| Formula | Symmetry | Case | Theory | Remark | Result | expt. |
|---|---|---|---|---|---|---|
| Li2HgAl2S5 | C2 | - | r2SCAN | - | formation energy -1.20 eV/atom | - |
| Ti3B2O | No. 65 | - | r2SCAN | - | density 4.89 g/cm³; cohesive energy 6.41 eV/atom; states at Fermi level 0.364 per eV per atom | - |
| ZnInO(PO4) | No. 62 | - | r2SCAN+rVV10 | - | volume 11.9 Å³/atom | - |
| Ag6Re2O8TeSe | No. 4 | - | r2SCAN | - | volume 20.1 Å³/atom | - |
| silver tantalate (AgTaO3) | No. 62 | ion: O, by: vacancy, directions: 1 | a search for hops corrected in HSE06 (with a learned potential, which alone relaxed some or all structures) | here with no correction for the supercell's size | migration barrier for O by vacancies along the easiest path, by HSE06 0.52 eV | - |
| Sc4Se3SCl4 | P21/m | - | DD-RSH-CAM with spin-orbit coupling | - | calculated excess of the least direct gap over the band gap by DD-RSH-CAM 0.09 eV | - |
| monoclinic GaAlO3 | - | - | HSE06 | - | calculated least direct gap 5.26 eV | GaAlO3 (alloy, R-3c): band gap 6.45 eV (film, XPS energy-loss onset) |
| LiF2 (lithium fluoride) | No. 58 | - | r2SCAN+rVV10 | - | volume 9.4 Å³/atom | - |
| Zr3TaC4 (zirconium tantalum carbide) | No. 221 | - | r2SCAN | - | density 8.35 g/cm³; energy above competing phases 26 meV/atom; cohesive energy 7.87 eV/atom; states at Fermi level 0.20 per eV per atom | - |
| LiAlSi2N4 | Pmn21 | - | r2SCAN | - | formation energy -1.36 eV/atom | - |
| Fe2VAl | I4/mmm | - | r2SCAN | - | density 6.95 g/cm³; energy above competing phases 29 meV/atom; cohesive energy 4.63 eV/atom | - |
| BaSi2O5 | Pnma | - | r2SCAN+U ΔSCF, scaled to measurement | - | estimated energy of Ce³⁺'s lowest 4f-5d absorption 4.12 eV | - |
| LiCu3S2 (lithium copper sulfide) | No. 224 | - | r2SCAN | - | density 5.13 g/cm³; cohesive energy 3.66 eV/atom | - |
| cupric bisulfate (Cu(HSO4)2) | No. 2 | (01-1) slab | r2SCAN+U+rVV10 | - | ionization energy 8.41 eV | - |
| BaSc2Se4 | Pnma | - | r2SCAN | - | volume 26.0 Å³/atom | - |
| Ba4SiN4 | No. 218 | - | the study of doping limits (r2SCAN+rVV10, against HSE06's band edges) | - | p-type doping limit above the valence-band top 0.47 eV; n-type doping limit below the conduction-band bottom 1.18 eV; higher doping limit 1.18 eV | - |
| InTi4NbO4Te2 | No. 123 | - | PBEsol | - | bulk modulus 84 GPa | - |
| KBaO(OH) | No. 63 | - | HSE06 | - | calculated least direct gap 3.98 eV | - |
| intermetallic Mg3Al | No. 221 | - | r2SCAN | - | net magnetic moment 0.00 μB/atom | - |
| K3PtHS2O6Cl2 | No. 36 | - | r2SCAN | - | density 3.27 g/cm³; energy above competing phases 46 meV/atom; cohesive energy 4.00 eV/atom | - |
| GaTiV2N2 (gallium titanium vanadium nitride) | No. 194 | compare: mixture | RPBE | - | band gap in RPBE 0.00 eV | - |
| intermetallic NiPt2 | No. 164 | - | r2SCAN+rVV10 | - | largest atomic moment 1.16 μB; magnetisation 0.00 T; size of the spin polarisation at Fermi level 0.00 %; lead of parallel spins over the best other order -44 meV per magnetic atom | - |
| BaNb2O3(PO4)2 | R-3m | - | r2SCAN | - | formation energy -2.85 eV/atom | - |
| intermetallic Ir15Ga16 | No. 166 | - | r2SCAN | - | volume 14.2 Å³/atom | - |
| monoclinic Cu2SiS3 | Cc | - | HSE06 | - | calculated band gap 2.52 eV | band gap 2.56 eV (powder) |
| BiSbO3 | No. 14 | - | r2SCAN | with spin-orbit coupling | energy above competing phases 71 meV/atom | - |
| MoAs2Te2 | No. 143 | - | the study of doping limits (r2SCAN+rVV10, against HSE06's band edges) | - | p-type doping limit above the valence-band top -0.36 eV; n-type doping limit below the conduction-band bottom 0.14 eV | - |
| Sc2Hf3ZrC4N2 | Pmma | - | r2SCAN | - | density 8.94 g/cm³; energy above competing phases 28 meV/atom; cohesive energy 7.48 eV/atom; states at Fermi level 0.09 per eV per atom | - |
| Fe4Ge2B | I4/mcm | (110) surface | r2SCAN | - | surface energy 1.04 J/m2 | - |
| Ti3TaO3N | P4mm | - | r2SCAN | - | volume 11.7 Å³/atom | - |
| ThPa2C2O3 | No. 160 | - | r2SCAN | - | shear modulus 80.2 GPa; Young's modulus 211 GPa | - |
| InSeCl | P21/c | (101) surface | r2SCAN+rVV10 | - | surface energy 0.25 J/m2 | - |